Computed values

tetragonal Pd4Se in P-421c, under uniaxial strain of +3.6% in the [001] direction by DFT-r2SCAN → average DOS within approximately ±0.2 eV of the Fermi level 0.465 states/eV per atom, elastic strain energy 4.276 meV/atom, uniaxial stress (+ tensile, − compressive) 2.200 GPa
tetragonal Na2HgSiS4 in I-42m, under uniaxial strain of -4.5% in the [110] direction by AM05 → lowest zone-centre optic mode frequency (negative when imaginary) 28.90 1/cm
ilmenite TiNiO3 in R-3 by DFT-r2SCAN (remark: not the ground state) → net magnetic moment μ 0.40 μ_B/atom [measured: saturation moment per atom 0.446 μB (in a saturating field, 1.5 K, pulsed-field magnetisation)]
tetragonal BaSr3Zn2 in P4mm, +2% strain along the [001] axis, no transverse cell relaxation by DFT-r2SCAN → mean nearest-neighbor separation 3.397 Å, shortest Sr–neighbor distance in the first coordination shell 3.364 Å, maximum first-shell Sr–neighbour separation r_max 4.506 Å
Cs2MgPbSe4 in I-42m, on the lattice of Cs2MgPbTe4 by DD-r2SCANH → computed minimum vertical band gap 2.623 eV
tetragonal Tl2BiOF5 in I4mm by PBE0 → computed band gap 4.42 eV
titanite-type CaGe2O5 in C2/c by DFT-PBEsol → lowest zone-centre optic mode frequency (negative when imaginary) 75.89 1/cm
cubic Zr3CdC in Pm-3m, keeping the Zr3InC lattice by DFT-HSE06 → computed band gap 0.00 eV
Th2As2Se in P-3m1 by LDA+SOC (remark: without LO-TO splitting) → maximum zone-center phonon frequency (no LO-TO splitting) 182 1/cm
post-perovskite MgGeO3 in Cmcm, under uniaxial strain of +2.25% in the [010] direction by DFT-r2SCAN → unit cell dimension a 2.806 Å, b lattice parameter 9.552 Å, unit cell dimension c 6.896 Å, density ρ 5.208 g/cm^3, mean nearest-neighbor separation 1.934 Å, shortest O–neighbor distance in the first coordination shell 1.898 Å [measured: unstrained MgGeO3 (ilmenite, R-3): density 4.97 g/cm³]
PbZn3STe3 in R3m, on the lattice of HgZn3STe3 by optB88-vdW → computed minimum vertical band gap 0.829 eV
orthorhombic RhIr3 in Cmmm by DFT-r2SCAN → average volume per atom 14.1 Å³/atom
rhombohedral Ti3Mg2 in R-3m, (0001)-plane biaxial strain: -2.4% by MACE-MPA-0 (machine-learned potential) → lowest zone-centre optic mode frequency (negative when imaginary) 125.2 1/cm
cubic ZrNi4Ga in F-43m by DFT-HSE06 → average DOS within approximately ±0.4 eV of the Fermi level 0.563 states/eV per atom
orthorhombic SnGe2O6 in Ima2 by DFT-r2SCAN (remark: without LO-TO splitting) → maximum zone-center phonon frequency (no LO-TO splitting) 958 1/cm
monoclinic MgHgZn2Te3Se in Cm by DFT-HSE06 → computed band gap 1.70 eV
ZrInGa2 in I-4m2 by HISS → average volume per atom 18.7 Å³/atom
Ti3Te2 in I4/mmm by HSE06+D3(BJ) → lowest zone-centre optic mode frequency (negative when imaginary) 77.35 1/cm
orthorhombic AgTaWMo in Cmm2 by EAM (force field) → B0 189 GPa
trigonal HgB2C8N8 in P-3m1, (0001)-plane biaxial strain: -3% by r2SCAN+D3(BJ) → lowest zone-centre optic mode frequency (negative when imaginary) -42.11 1/cm
monoclinic Zn2Sn2Bi3As in C2 by DFT-r2SCAN → computed band gap 0.00 eV
orthorhombic MgZn2Se2Te in Cmc21 by DFT-r2SCAN → heat of formation -0.94 eV per atom
PdPt5Ag2 in Immm, -0.8% uniaxial strain along [001] by EAM (force field) → elastic strain energy 0.362 meV/atom, uniaxial stress (+ tensile, − compressive) -0.969 GPa
tetragonal Co3RuAl2 in P4mm by PBEsol+DMFT → computed band gap 0.00 eV
Ba2TaSnO6 in P4/mmm, +0.75% uniaxial strain along [110] by DFT-r2SCAN → unit cell dimension a 4.163 Å, unit cell dimension c 8.404 Å, density ρ 7.644 g/cm^3, mean nearest-neighbor separation 2.214 Å, shortest Sn–neighbor distance in the first coordination shell 2.081 Å, maximum first-shell Sn–neighbour separation r_max 2.247 Å
rhombohedral BaTiP2 in R-3m by DFT-PBEsol → second-order elastic constant C13 59.67 GPa, second-order elastic constant C33 151.5 GPa, second-order elastic constant C44 60.13 GPa, Poisson's ratio (Hill) 0.276, longitudinal wave velocity of the polycrystalline aggregate 5.245 km s⁻¹, transverse sound velocity vt of the polycrystalline aggregate 2.915 km s⁻¹
monoclinic Nb2Ta in C2/m, under uniaxial strain of +0.5% in the [100] direction by DFT-r2SCAN (remark: without LO-TO splitting) → maximum zone-center phonon frequency (no LO-TO splitting) 191 1/cm
cubic Ba3SnTe4 in Pm-3m by MS-PBEl → hole eff. mass (directional harmonic avg.) 0.123 m_e
AlSiSe in R-3m by rVV10 → hole eff. mass (directional harmonic avg.) 0.301 m_e, GH 22.33 GPa, E_Hill 56.41 GPa, second-order elastic constant C11 110.7 GPa, second-order elastic constant C12 30.99 GPa
monoclinic Pd3Ag in C2/m by DFT-r2SCAN → average volume per atom 15.4 Å³/atom
orthorhombic HgAs2 in Fmmm by DFT-PBEsol (remark: without LO-TO splitting) → maximum zone-center phonon frequency (no LO-TO splitting) 209 1/cm
tetragonal Mg5ZnO6 in P4/mmm, (001)-plane biaxial strain: +2% by DFT-HSE06 → computed minimum vertical band gap 5.357 eV